{"compound": "TiSc2SrO6", "space_group": "#155", "method": "DFT-PBEsol", "ΔHf [eV/atom]": -3.18}
{"compound": "VSe2", "space_group": "#164", "method": "DFT (LDA)", "cell volume per atom [Å3/atom]": 18.2}
{"compound": "InNa3Se2", "space_group": "Pmmm", "system": "at 0.5 GPa", "method": "WC", "remark": "doubtful: the k-mesh, or the interpolation on it, may be too coarse", "cell volume per atom [Å3/atom]": 30.4}
{"compound": "Sn3MnNaO8", "space_group": "#8", "method": "PBE+U", "lattice constant a [angstrom]": 14.69, "b lattice parameter [angstrom]": 3.236, "lattice parameter c [angstrom]": 10.19, "β angle of the conventional unit cell [deg]": 132.4}
{"compound": "V2Ti2WC5", "space_group": "#160", "system": "+2.4% biaxial strain parallel to (0001)", "method": "DFT-PBE", "density of states within about 0.2 eV of the Fermi energy [states/eV per atom]": 0.379, "strain energy per atom [meV per atom]": 20.04, "average of the two in-plane principal stresses (tension taken as positive) [GPa]": 13.15}
{"compound": "ZrAl2MgO6", "space_group": "#123", "method": "SCAN", "remark": "doubtful", "CBM effective mass [m_e]": 0.71}
{"compound": "CoPt2NiSi4", "space_group": "Pm", "system": "-1% uniaxial strain along [001]", "method": "DFT-PBEsol", "density of states within about 0.2 eV of the Fermi energy [states/eV per atom]": 0.259, "strain energy per atom [meV per atom]": 0.885, "longitudinal stress in uniaxial tension (+) or compression (−) [GPa]": -2.087}
{"compound": "Pb3La5", "space_group": "#193", "system": "+1.2% biaxial strain parallel to (0001)", "method": "DFT-PBE", "cell volume per atom [Å3/atom]": 35.9}
{"compound": "MnCdO2", "space_group": "#12", "system": "+1.6% uniaxial strain parallel to [100]", "method": "DFT-PBE", "lattice constant a [angstrom]": 5.751, "b lattice parameter [angstrom]": 3.204, "lattice parameter c [angstrom]": 5.769, "crystallographic density Dx [g/cm³]": 6.667, "mean distance to the closest neighbouring atom [angstrom]": 2.230, "shortest Cd–neighbor distance in the first coordination shell [angstrom]": 2.409}
{"compound": "SrNi2As2", "space_group": "I4/mmm", "system": "+1% biaxial strain in the (001) plane", "method": "DFT-PBE", "density of states within about 0.2 eV of the Fermi energy [states/eV per atom]": 0.593, "strain energy per atom [meV per atom]": 0.790, "average of the two in-plane principal stresses (tension taken as positive) [GPa]": 0.742}
{"compound": "Cu7InO4", "space_group": "#12", "method": "PBE+D3(BJ)", "harmonic mean of the directional hole effective masses [m_e]": 1.411}
{"compound": "CaZn2N2", "space_group": "P-3m1", "method": "DFT-PBE", "calculated min. direct gap [eV]": 0.624, "measured": "band gap 1.98 eV (trigonal, isostructural to CaMg2N2, ceramic, 10 K, photoluminescence)"}
{"compound": "L12 MnNi3", "space_group": "Pm-3m", "method": "DFT-PBEsol", "net magnetic moment μ [μB per atom]": 1.13, "measured": "saturation moment per atom 1.02 μB (Cu3Au type (L1_2))"}
{"compound": "ordered In0.75Al0.25Bi", "space_group": "#156", "method": "DFT-PBEsol", "K0 [GPa]": 37}
{"compound": "Sr2OS", "space_group": "#166", "method": "DFT-PBE", "ε(0)": 18.5}
{"compound": "δ2-MoN", "system": "+1% biaxial strain parallel to (0001)", "method": "PET-OMat-S (machine-learned potential)", "strain energy per atom [meV per atom]": 3.613, "average of the two in-plane principal stresses (tension taken as positive) [GPa]": 5.675}
{"compound": "YGaSb2", "space_group": "#156", "method": "DFT (r2SCAN)", "ΔHf [eV/atom]": -0.41}
{"compound": "TiSc2BaO6", "space_group": "#155", "method": "PBE0", "calculated Eg [eV]": 4.04}
{"compound": "CrWO6", "space_group": "#123", "system": "external pressure of 6 GPa", "method": "DFT-PBEsol", "volumetric strain [%]": -2.514}
{"compound": "BaFCl", "space_group": "#129", "system": "-0.5% biaxial strain parallel to (100)", "method": "DFT-PBEsol", "remark": "without LO-TO splitting", "highest optical phonon frequency at Γ [cm^-1]": 285}
{"compound": "Al2LuLaO6", "space_group": "#155", "method": "DFT-PBE", "cell volume per atom [Å3/atom]": 10.8}
{"compound": "stibiocolumbite (SbNbO4)", "system": "-0.5% biaxial strain parallel to (001)", "method": "DFT-PBEsol", "calculated min. direct gap [eV]": 2.676, "measured": "unstrained SbNbO4 (Pna21): band gap 3.12 eV (powder)"}
{"compound": "ordered Si0.5Ge2.5N4", "space_group": "#6", "method": "DFT (LDA)", "calculated Eg [eV]": 2.62}
{"compound": "SiGe", "space_group": "R3m", "system": "+1% biaxial strain in the (0001) plane, other dimensions held", "method": "GFN1-xTB (tight binding)", "remark": "without LO-TO splitting", "highest optical phonon frequency at Γ [cm^-1]": 391, "measured": "Si0.5Ge0.5 (diamond-type random alloy, Fd-3m): highest zone-centre phonon 490 cm⁻¹ (film, 300 K, Raman scattering)"}
{"compound": "β-Si3N4", "system": "starting from the P63 structure", "method": "hybrid DFT (HSE06)", "remark": "doubtful: it includes the strain energy of another functional's geometry", "structural energy difference relative to the P63/m form [meV per atom]": -0.01}
{"compound": "Ti2ScKO6", "space_group": "#38", "system": "using the KScZr2O6 cell parameters", "method": "PBE+U", "calculated min. direct gap [eV]": 3.082}
{"compound": "Ge2SbInTe5", "space_group": "#156", "method": "r2SCAN+rVV10+SOC", "remark": "doubtful: it includes the strain energy of another functional's geometry", "ΔHf [eV/atom]": -0.13}
{"compound": "Al4TaTi", "space_group": "#38", "method": "PET-MAD-S 1.6 (machine-learned potential)", "ΔHf [eV/atom]": -0.39}
{"compound": "Al4MoTi", "space_group": "#38", "system": "+2% biaxial strain parallel to (010)", "method": "DFT-PBEsol", "density of states within about 0.2 eV of the Fermi energy [states/eV per atom]": 0.647, "strain energy per atom [meV per atom]": 6.832, "average of the two in-plane principal stresses (tension taken as positive) [GPa]": 3.581}
{"compound": "HfSSe", "space_group": "#12", "method": "RPBE", "calculated Eg [eV]": 0.47}
{"compound": "RuMn3O8", "space_group": "Pm", "method": "DFT-PBE", "remark": "not the ground state; doubtful", "net magnetic moment μ [μB per atom]": 0.58}
{"compound": "Ag2FBr", "space_group": "Amm2", "system": "at 8 GPa", "method": "DFT-PBEsol", "lattice constant a [angstrom]": 3.842, "lattice parameter c [angstrom]": 9.370, "crystallographic density Dx [g/cm³]": 7.982, "mean distance to the closest neighbouring atom [angstrom]": 2.438, "shortest F–neighbor distance in the first coordination shell [angstrom]": 2.301, "longest F–X distance (X = first-shell neighbor) [angstrom]": 2.998}